DFT results

evGW0@PBEsol gives Al2GeS (space group I-42d) (under 4 GPa pressure) a calculated band gap of 1.70 eV.

rVV10 gives C4H4N6S2 (space group C2/c) a calculated band gap of 3.22 eV.

In experiments on MoB (I41/amd), the band gap is 0 eV (α, metallic, no gap). HISS predicts that MoB (space group I41/amd) has a calculated band gap of 0.00 eV.

hybrid DFT (HSE06) predicts that ordered La2Os2Al0.5Ga0.5 (space group C2) has a calculated band gap of 0.00 eV.

When unstrained Cu2ZnGeS4 (orthorhombic, Pmn21) is measured, the band gap is 2.2 eV. hybrid DFT (HSE06) predicts that Cu2ZnGeS4 (space group Ama2) ((001) biaxial strain, ε = -3%) (remark: doubtful: the cell may not be fully relaxed) has a calculated band gap of 1.54 eV.

HISS predicts that TiC (space group P-6m2) has a calculated band gap of 0.00 eV.

DFT-PBEsol predicts that CuSnBi2 (space group I-42d) has a calculated band gap of 0.00 eV.

Experiment gives La (Fm-3m) a band gap of 0 eV (a metal, no gap). DFT-PBEsol predicts that hcp La (space group P63/mmc) has a calculated band gap of 0.00 eV.

DFT-PBEsol predicts that Co7Ge (space group Fm-3m) has a calculated band gap of 0.00 eV.

Experimentally, unstrained RuGa2 (Fddd) has a band gap of 0.42 eV (thermal gap). QSGW gives RuGa2 (space group Fddd) ((001) biaxial strain, ε = +0.5%) a calculated band gap of 0.60 eV.

hybrid DFT (HSE06) gives Nb3TiC2Sn2 (space group P3m1) a calculated band gap of 0.00 eV.

DFT-PBEsol gives ordered In0.5GaAl0.5PN (space group P2) (-2% [010] uniaxial strain) a calculated band gap of 0.00 eV.

vdW-DF-C09 predicts that NaTlO (space group Pmmn) has a calculated band gap of 0.52 eV.

SOGGA11-X predicts that Cs2RbIrO6 (space group Fm-3m) has a calculated band gap of 3.22 eV.

DFT (r2SCAN) predicts that PdGeSi (space group P4/nmm) has a calculated band gap of 0.00 eV.

vdW-DF-cx gives Ti6IrBi (space group Pm-3) (under 6 GPa pressure) a calculated band gap of 0.00 eV.

DFT-PBEsol gives Sc2CrAuC (space group Cmmm) (120-degree spiral spin configuration) a calculated band gap of 0.00 eV.

In the lab, CdSe (F-43m) shows a band gap of 1.7 eV (sphalerite, 300 K, direct). rev-vdW-DF2 gives zinc-blende CdSe (space group F-43m) a calculated band gap of 0.35 eV.

HSEsol predicts that AgScPt2Ga2 (space group P-3m1) has a calculated band gap of 0.00 eV.

In the lab, Zn2TiO4 (cubic inverse spinel, Fd-3m) shows an optical gap of 3.44 eV (direct Tauc plot, phase assigned within multiphase powder, diffuse reflectance Tauc plot). HSE03 predicts that Zn2TiO4 (space group I4/mmm) has a calculated band gap of 1.84 eV.

DFT (r2SCAN) predicts that Mo2IrPt5 (space group Amm2) has a calculated band gap of 0.00 eV.

HSE06+D3(BJ) gives C8H6N2O2Se4 (space group P-1) ((100) biaxial strain, ε = -0.8%) a calculated band gap of 1.32 eV.

DD-PBE0 predicts that YZrNO2 (space group I212121) (under 12 GPa pressure) has a calculated band gap of 3.57 eV.

LC-ωPBE predicts that CrSO4 (space group C2/c) has a calculated band gap of 10.59 eV.